First-principles data

formula	symmetry	system	theory	remark	result	experiment
Ca3GeO	Pnma	-	HSE06 with spin-orbit coupling	-	HSE06 k-linear spin-splitting coefficient at the CBM 0.00 eV Å; Rashba-like share of the spin pattern at the bottom of the conduction band (HSE06 hybrid functional) 0.00 %; valley splitting at the valence band maximum (HSE06) 0.000 meV; difference between the minimum direct gap and the fundamental gap (HSE06+SOC) 0.00 eV	-
ZrRh	Pnma	-	r2SCAN meta-GGA	-	density ρ 8.91 g/cm^3; energy above the lowest-energy combination of other phases -81 meV per atom; cohesive energy of the solid 6.44 eV/atom; DOS at the Fermi level 0.41 per eV per atom	-
Lu5Pt3(0001) surface	P63/mcm	-	r2SCAN meta-GGA	-	work function φ 3.05 eV	-
Nd63Hf	Fm-3m	-	r2SCAN meta-GGA	-	density ρ 6.84 g/cm^3; energy above the lowest-energy combination of other phases 25 meV per atom; DOS at the Fermi level 1.28 per eV per atom	-
Cr8Hf7MoF48	I4/mmm	-	PBE0	-	E_form -3.43 eV/atom	-
ZrAs4O12	Pbcn	-	r2SCAN meta-GGA	-	atomic volume 16.6 Å³/atom	-
Zn8Te7S	F-43m	-	r2SCAN meta-GGA	-	calculated bandgap 1.18 eV	-
La3Ir2	R-3	-	DFT (PBEsol)	-	calculated bandgap 0.00 eV	-
Cd3BeS4	P-43m	-	r2SCAN+rVV10	-	density ρ 4.51 g/cm^3; energy above the lowest-energy combination of other phases 46 meV per atom; cohesive energy of the solid 3.36 eV/atom	-
Cu2ZnSiTe4	I-4	-	the study of doping limits (r2SCAN+rVV10, against HSE06's band edges)	-	lowest Fermi level attainable by p-type doping, referenced to the VBM -0.11 eV; n-type doping limit (E_CBM − EF) 0.849 eV	-
La2C2Te(31-1) surface	C2/c	-	r2SCAN+rVV10	-	work function φ 2.79 eV	-
LiIr2Zn4	I4/mmm	neutral Zn vacancy	r2SCAN meta-GGA	-	change in net magnetic moment per vacancy 0.00 μ_B	-
Pd5AgSn3(11-22) surface	P63/mcm	-	RPBE	-	work function φ 4.33 eV	-
KCaI3	Cmcm	-	HSE06 hybrid DFT	-	calculated lowest direct bandgap 4.80 eV; density ρ 3.69 g/cm^3; energy above the lowest-energy combination of other phases 9 meV per atom	density 3.81 g/cm³
Zn2Al2S5(001) surface	P21	-	r2SCAN meta-GGA	on (001), next to Al and S	dissociative adsorption barrier of gas-phase H2 (r2SCAN) 0.604 eV; r2SCAN activation energy for dissociation of adsorbed H2 0.73 eV; transition-state energy ETS for dissociative adsorption of H2 (r²SCAN) 0.60 eV; r2SCAN dissociative adsorption energy of H2 (adjacent fragments) -0.20 eV	-
Sr3AlSbO7	I4mm	-	r2SCAN meta-GGA	-	density ρ 5.52 g/cm^3; energy above the lowest-energy combination of other phases 50 meV per atom; cohesive energy of the solid 5.39 eV/atom	-
beta-B2O3	-	-	r2SCAN meta-GGA	-	atomic volume 7.5 Å³/atom	B2O3 (P3121): volume 9.05 Å³/atom (diffraction)
La4RuAg	F-43m	(100) surface	RPBE	-	RPBE adsorption energy of H -0.73 eV	-
Y2PbO	I-42d	-	r2SCAN meta-GGA	-	net magnetic moment μ 0.00 Bohr magnetons per atom	-
BaLaMgRuO6	I-4	start: r²SCAN	spin-polarised G₀W₀@r2SCAN	-	G0W0 quasiparticle energy of the lowest unoccupied d level measured from EC (r2SCAN start) 0.00 eV	-
Zr10ReSb5	I422	-	r2SCAN meta-GGA	-	atomic volume 21.9 Å³/atom	-
GaAlN2	Pna21	neutral Ga vacancy, Ga-rich	r2SCAN meta-GGA	-	E_f 7.54 eV	-
ScNi3Pt4(114) surface	I4/mmm	slab: large	r2SCAN meta-GGA	-	E_ads of H2O (r2SCAN) -1.02 eV; E_ads of NH3 (r2SCAN) -1.24 eV; H2O adsorption energy minus NH3 adsorption energy with the r2SCAN meta-GGA functional 0.22 eV	-
Pa4Al3	P6/mmm	compare: mixture	DFT (PBEsol)	-	V0 (PBEsol) 21.24 Å³/atom; E_form at the PBEsol level -0.154 eV/atom	-